First-principles data

PBE predicts that the (010) surface of Sb<sub>2</sub>SeTe<sub>2</sub> in Pm, no. 6 (10.5 Å thin film) has a VBM depth below vacuum of 4.9 eV.
HSE06 gives the (11-20) surface of wurtzite ZnTe in P63mc (6.5 Å film) a computed smallest direct gap of 3.008 eV. In experiments on ZnTe (P63mc), the optical gap is 3.13 eV (nanostructure, 1.5 nm, (11-20) face, UV-Vis absorption).
LDA predicts that Mg<sub>2</sub>CaAsN in C2/m, no. 12 has a volume of 20 Å³/atom.
LDA gives PtCu in P4/mmm, no. 123 an average Fermi velocity of 4.037 10⁵ m/s.
PBEsol predicts that the (010) surface of zirconium cobalt trihydride in Cmcm, no. 63 (20.6 Å thin film) has a density of states within about 0.2 eV of the Fermi energy of 0.470 states/eV per atom.
B3LYP predicts that In<sub>3</sub>Al<sub>5</sub>P<sub>4</sub>As<sub>2</sub>Sb<sub>2</sub> in Cm, no. 8 (remark: doubtful: it includes the strain energy of another functional's geometry) has a ΔE<sub>mix</sub> vs. Pm In<sub>4</sub>P<sub>2</sub>AsSb and Pm Al<sub>4</sub>P<sub>2</sub>AsSb of 17.08 meV per atom.
revTPSS gives the (11-20) surface of wurtzite InN in P63mc (9.0 Å film) a VBM depth below vacuum of 5.3 eV.
LDA predicts that the (100) surface of Ti<sub>5</sub>WC<sub>6</sub> in C2/m, no. 12 (19.2 Å thin film) has a density of states within about 0.2 eV of the Fermi energy of 0.259 states/eV per atom.
PBE gives W2MoSi6 in C222 (remark: doubtful: it includes the strain energy of another functional's geometry) a heat of formation of -0.3 eV per atom.
PBEsol gives Ag<sub>4</sub>BrCl<sub>3</sub> in Pm-3m, no. 221 (remark: doubtful: it includes the strain energy of another functional's geometry) a ΔE<sub>mix</sub> vs. Fm-3m AgBr and Fm-3m AgCl of 4.582 meV per atom.
LDA gives the (010) surface of SnSiO<sub>4</sub> in Cmmm, no. 65 (9.6 Å thin film) a computed energy band gap of 1.5 eV.
BLYP gives the (110) surface of CoFe<sub>4</sub> in I4/m, no. 87 (4.5 Å thin film) a density of states within about 0.2 eV of the Fermi energy of 1.169 states/eV per atom, a spin polarization P close to the Fermi level of -66.94 % and a maximum spin magnetic moment on a single atom of 3.006 μ_B.